Simulation summary

LDA gives orthorhombic Ta2O5 (Pbam) (+2.4% biaxial strain in the (010) plane) a longest distance from Ta to its first shell of neighbours of 2.018 Å and a strain normal to the (010) plane of 0.114 %.

Experimentally, CrN (Fm-3m) has a highest zone-centre phonon of 403 cm⁻¹ (film, 300 K, far-infrared ellipsometry). LDA gives rock salt CrN (remark: not the ground state; without LO-TO splitting) a highest zone-center phonon frequency of 322 cm-1.

PET-OMat-S (machine-learned potential) predicts that monoclinic TiHf2NbC4 (C2/m) has a volume of 11.7 Å³/atom.

PBEsol gives rhombohedral Nb6Zn7 (R-3m) (-4.5% biaxial strain in the (0001) plane) a density of states within about 0.4 eV of the Fermi level of 0.618 states/eV per atom.

rev-vdW-DF2 predicts that tetragonal SnSe (P4/nmm) (remark: without LO-TO splitting) has a highest zone-center phonon frequency of 126 cm-1.

PET-OMat-S (machine-learned potential) gives hexagonal In2AlB3N6 (P-6) (remark: doubtful: it includes the strain energy of another functional's geometry) a formation energy of -0.43 eV/atom.

r2SCAN gives MgHg2ZnO4 (Pmmm) a volume of 12.5 Å³/atom.

PBEsol gives trigonal HfSiC2 (P3m1) a calculated smallest direct gap of 1.011 eV.